Simulation summary

compound & space group & system & theory & ionisation energy [eV] & measured \\
\hline
ZrBr2 & P63/mmc & (0001) surface & r2SCAN+rVV10 & 3.85 & - \\
cubic Al$_2$BeSe$_4$ (111) & Fd-3m & - & PBEsol & 5.25 & - \\
orthorhombic MgCuCsTe$_3$ (100) & Cmcm & - & r2SCAN+rVV10 & 3.80 & - \\
hexagonal CeOBr$_2$ (0001) & P6$_3$/mmc & - & r2SCAN+rVV10 & 7.31 & - \\
rhombohedral AlCrB$_2$O$_6$ (10-14) & R-3 & - & r2SCAN+U & 7.12 & - \\
rhombohedral Ge$_2$TeI$_2$ (0001) & R-3m & - & r2SCAN & 5.58 & - \\
orthorhombic tin selenide (100) & Pnnm & - & r2SCAN & 4.55 & SnSe (orthorhombic (GeS-type, Pnma)): ionisation energy 4.92 eV ((100) face, XPS secondary cut-off) \\
tetragonal Be$_4$HgTe$_5$ (120) & I-4 & - & r2SCAN & 5.49 & - \\